DFT results

Compound	Symmetry	Method	Volume [Å³/atom]	lab value
KNi2Se2	I4/mmm	PBEsol	19	volume = 20.49 Å³/atom (diffraction)